Simulation summary

Crystal; Space group; Case; experiment; Functional; Remark; Result
Cu3Co; Fm-3m, #225; -; -; HSE; -; largest spin moment on one atom 1.950 μB
Eu5Ga2B8; P4/mbm; -; -; PBE+U; -; largest spin moment on one atom 6.800 μB
CrAgCsF6; Imma, #74; -; -; r²SCAN; -; largest spin moment on one atom 2.750 μB
Ni3CuO2F6; P21/c, #14; -; -; PBE+U; -; largest spin moment on one atom 1.870 μB
MnBaSb2; I4/mmm, #139; +0.75% uniaxial strain along [110]; MnBaSb2 (I4/mmm): ordered moment = 3.95 μB (for Mn, at 4 K, by neutron diffraction, on a single crystal); HSE; -; largest spin moment on one atom 4.341 μB
ZnMnS2; Cm, #8; -; -; DFT-LDA; -; largest spin moment on one atom 3.801 μB
Co3Mn2O8; Cmce, #64; -; -; PBE+U; -; largest spin moment on one atom 4.280 μB
Ga4Co4La3; Immm, #71; -; -; GGA-PBE; -; largest spin moment on one atom 1.110 μB
Ho2O2Se; P-3m1, #164; -; ordered moment = 9.3 μB (for Ho, 1.5 K); LAK; -; largest spin moment on one atom 3.865 μB
Fe3Rb2Cs2O5; P-1, #2; -; -; r²SCAN; -; largest spin moment on one atom 3.570 μB
Mg7Eu2F18; P-1, #2; -; -; PBE+U; -; largest spin moment on one atom 6.740 μB
NbCr2TiO8; Cmmm, #65; on the lattice of TiRu2NbO8; -; HSEsol; -; largest spin moment on one atom 2.234 μB
MnP-type FeP; Pnma, #62; +1.12% shear strain between [010] and [001]; unstrained FeP (MnP-type orthorhombic, helimagnetic, Pnma): ordered moment = 0.37 μB (for Fe, neutron diffraction); GGA-PBEsol; -; "largest spin moment on one atom 0.593 μB; energy relative to the unstrained cell 0.712 meV/atom; shear stress 1.832 GPa"
CoLiPO4; R-3, #148; -; CoLiPO4 (olivine, orthorhombic, Pnma): ordered moment = 3.54 μB (single crystal, for Co, 2 K, single-crystal neutron diffraction); GGA-PBE; -; largest spin moment on one atom 2.693 μB
Sb2Sr2ZnFe2O8; I4/mmm, #139; -; -; PBE+D3(BJ); -; largest spin moment on one atom 2.309 μB
MnFe4O8; C2/m, #12; -; -; r²SCAN; -; largest spin moment on one atom 4.420 μB
VBaRbO3; Cmce, #64; -; -; r²SCAN; -; largest spin moment on one atom 1.700 μB
MoZrHf2O8; Amm2, #38; -; -; r²SCANh; -; largest spin moment on one atom 1.784 μB
NiAgSiO4; P212121, #19; -; -; PBE+U; -; largest spin moment on one atom 1.830 μB
ordered MnSe0.25Te0.75; P4mm, #99; -1% biaxial strain in the (001) plane; -; DFT-LDA; -; largest spin moment on one atom 3.331 μB
Mn10Sr2BaO17; R-3m, #166; -; -; r²SCAN; -; largest spin moment on one atom 4.320 μB
MnS; R-3m, #166; -; MnS (α, Fm-3m): ordered moment = 5 μB (for Mn, 4.2 K); RPBE; -; largest spin moment on one atom 4.023 μB
VBaN2O8; C2/m, #12; -; -; r²SCAN; -; largest spin moment on one atom 1.040 μB
TaCrO4; Pmn21, #31; spins alternating (001) planes; -; r²SCAN; -; largest spin moment on one atom 2.233 μB
MoW3Ni4O16; C2, #5; -; -; r²SCAN; -; largest spin moment on one atom 1.680 μB
InCo2Y2; P4/mbm, #127; -; -; GGA-PBE; -; largest spin moment on one atom 0.630 μB
MnNa2GeS4; I-42m, #121; -3.6% biaxial strain in the (110) plane; -; DFT-LDA; -; largest spin moment on one atom 4.500 μB
SnFePb2O6; P4/mmm, #123; -; -; DFT-LDA; -; largest spin moment on one atom 2.782 μB
VMnCoGa; P-43m; -; -; GGA-PBE; -; largest spin moment on one atom 0.690 μB
MnCd2O4; Fmmm, #69; at 5 GPa; -; r²SCAN; -; largest spin moment on one atom 2.675 μB
CrBiO3; R32, #155; -3% uniaxial strain along [0001], other dimensions held; unstrained CrBiO3 (C2/c): ordered moment = 2.55 μB (for Cr, by neutron diffraction); PBE+U; -; largest spin moment on one atom 2.933 μB
AlFeLa2O6; R-3, #148; -; -; HSEsol; doubtful: the run may have ended in a false, metastable or unconverged electronic or spin state; largest spin moment on one atom 0.958 μB